Simulation summary

formula & symmetry & case & theory & remark & result & measured \\
\hline
L12 Ni$_3$Sn & Pm$\bar{3}$m, no. 221 & (001) biaxial strain, ε = -1.5% & r²SCAN & - & V/N 12 Å^3/atom & unstrained Ni3Sn (Pm-3m): volume 13.03 Å³/atom (diffraction) \\
CdHg$_5$S$_2$Se$_4$ & P1, no. 1 & - & MACE-MPA-0 (machine-learned potential) & - & V/N 30 Å^3/atom & - \\
Hf$_2$TiN$_2$ & R$\bar{3}$m, no. 166 & - & HSE12 & - & D(E) averaged from about 0.2 eV below to about 0.2 eV above E$_F$ 0.230 states/eV per atom & - \\
ZrSnO$_4$ & Cmmm, no. 65 & at 4 GPa & r²SCAN & without LO-TO splitting & highest Γ-point phonon frequency 787 cm-1 & - \\
SbTeO & I4/mmm, no. 139 & - & SevenNet-0 (machine-learned potential) & doubtful: it relaxed to a cell whose proportions differ from the given one's by over 8% & heat of formation -0.7 eV atom⁻¹ & - \\
W$_5$Al & Cmmm, no. 65 & - & HSE & - & theoretical electronic band gap 0.0 eV & - \\
Sn4PbGeSi2 & Cm & - & r²SCAN & without LO-TO splitting & highest Γ-point phonon frequency 367 cm-1 & - \\
cadmium telluride & - & at 1 GPa & PET-OMAD-S (machine-learned potential) & without LO-TO splitting & highest Γ-point phonon frequency 150 cm-1 & CdTe (F-43m) at ambient pressure: highest zone-centre phonon 141 cm⁻¹ (Raman scattering) \\
Mg5Y & Cmmm & - & GGA-PBEsol & - & D(E) averaged from about 0.2 eV below to about 0.2 eV above E$_F$ 0.603 states/eV per atom & - \\
InGa$_3$AlSb$_5$ & R3m, no. 160 & (0001) biaxial strain, ε = -1% & r²SCAN+SOC & - & theoretical electronic band gap 0.0 eV & - \\
chalcopyrite CuAlS2 & I-42d & at 4 GPa & GGA-PBEsol & - & theoretical E$_g$ (direct) 1.863 eV & CuAlS2 (chalcopyrite, I-42d) at ambient pressure: band gap 3.5 eV (298 K) \\
Sr$_2$BiCl & R$\bar{3}$m, no. 166 & - & r²SCAN & - & theoretical electronic band gap 1.0 eV & - \\